First-principles data

Nb2O5 in Pmmn, +2% uniaxial strain along [001], other dimensions held by HSE06@PBE => theoretical lowest direct band-gap energy E_dir 5.012 eV; vs experiment: unstrained Nb2O5 (orthorhombic, Pbam): band gap 3.5 eV
MgIr₂O₄ in Fd-3m, biaxial ε∥ = +2%, (001) plane by GGA-PBEsol => total energy per atom referenced to zero strain 4.588 meV per atom, mean in-plane stress σ∥ (positive = tensile) 3.228 GPa
wurtzite cadmium selenide in P6₃mc by r2SCAN+rVV10 => bulk elastic modulus 54 GPa; vs experiment: bulk modulus 53.7 GPa (wurtzite)
WVS₄ in P-6m2 by r2SCAN+D3(BJ) => density of states within about 0.2 eV of the Fermi energy 0.141 states/eV per atom, spin polarization near the Fermi level -58.53 %, maximum local spin moment 0.854 μB
GaAlBN3 in P3m1, at 12 GPa by r²SCAN => volume 8.8 Å³ per atom
Cr₃Si₄As₂ in C222 by PET-OMat-S (machine-learned potential) => ΔHf -0.02 eV/atom
Li3Sb in Fm-3m, +2.4% biaxial strain in the (111) plane, other dimensions held by GGA-PBE => effective mass of electrons 0.35 m₀
2H-WSe2 in P63/mmc, +4.5% shear strain between [1-100] and [0001] by GGA-PBEsol => harmonic average of the effective mass of holes over crystal directions 0.829 m₀; vs experiment: WSe2 (monolayer, P63/mmc): hole mass 0.45 m_e (monolayer, temperature dependence of Shubnikov-de Haas oscillation amplitude)
In3GaS4 in I422 by PET-OMAD-S (machine-learned potential) => volume 22.9 Å³ per atom
LiBiO3 in R3c by DFT-LDA (remark: without LO-TO splitting) => highest Γ-point phonon frequency 592 1/cm
CsLiTa₂O₆ in Fm-3m by GGA-PBE => effective mass of electrons 0.40 m₀
HfZrTi₂Se₈ in Pmm2 by r²SCAN => net magnetization 0.09 μB per atom
Ta₄NbC₅ in R-3m, biaxial ε∥ = -0.5%, (0001) plane by PET-MAD-S 1.6 (machine-learned potential) => volume 11.1 Å³ per atom
niobium metal (Nb), at 2 GPa by BLYP => density of states within about 0.2 eV of the Fermi energy 1.630 states/eV per atom, average band velocity magnitude at EF 5.282 10⁵ m/s
lithium hexafluoroferrate(III) (Li₃FeF₆) in R-3 by GGA-PBE => maximum local spin moment 4.162 μB
Ba₂ZrSnO₆ in Fm-3m, uniaxially strained by -0.75% along [111] by RPBE (remark: doubtful) => harmonic average of the effective mass of holes over crystal directions 1.194 m₀